Computed values

In experiments on ZnS (phase not stated), the ionisation energy is 7.5 eV (photothreshold). GGA-PBEsol gives 15R-ZnS (11-20) (5.7 Å thick film) a valence band maximum below the vacuum level of 6.13 eV.
GGA-PBE predicts that half-Heusler HfNiSi (110) (4.0 Å thick film) has a valence band maximum below the vacuum level of 3.94 eV.
DFT-LDA predicts that the (111) surface plane of cubic diamond (C) (H-passivated thin film, t = 10.3 Å) has a valence band maximum below the vacuum level of 3.82 eV.
Experiment gives MoS2 (2H monolayer, P63/mmc) an ionisation energy of 6.02 eV (monolayer, UPS). DFT-LDA predicts that a sheet of 3R-MoS2 in R3m (1 layer) has a valence band maximum below the vacuum level of 6.16 eV.
GGA-PBE gives the (11-20) surface of Hg4ZnSe5 in R3m (6.5 Å film) a valence band maximum below the vacuum level of 5.42 eV.
GGA-PBEsol gives a slab cut parallel to the (110) plane of InSb (≈9 Å thick, Sb → P substitution at the outermost Sb sites) a valence band maximum below the vacuum level of 4.85 eV.
r²SCAN gives scheelite-type NaO4I (001) (5.9 Å thick film) a valence band maximum below the vacuum level of 8.66 eV.
GGA-PBEsol gives the (010) surface of Sc3In2N5 in Immm (4.6 Å film) a valence band maximum below the vacuum level of 4.15 eV.
optB88-vdW predicts that a 2D sheet of ordered In0.75Ga0.25Se in Pm, #6 (number of layers: 1) (remark: doubtful) has a valence band maximum below the vacuum level of 6.21 eV.
AM05 predicts that InGaAsSb (11-20) in P3m1, #156 (8.6 Å thick film) has a valence band maximum below the vacuum level of 4.71 eV.
PBE+D4 predicts that CsCl-type RbBr (110) (8.6 Å thick film) has a valence band maximum below the vacuum level of 5.10 eV.
SCAN gives the (11-20) surface of GaAlP2 in P3m1 (9.6 Å film) a valence band maximum below the vacuum level of 5.90 eV.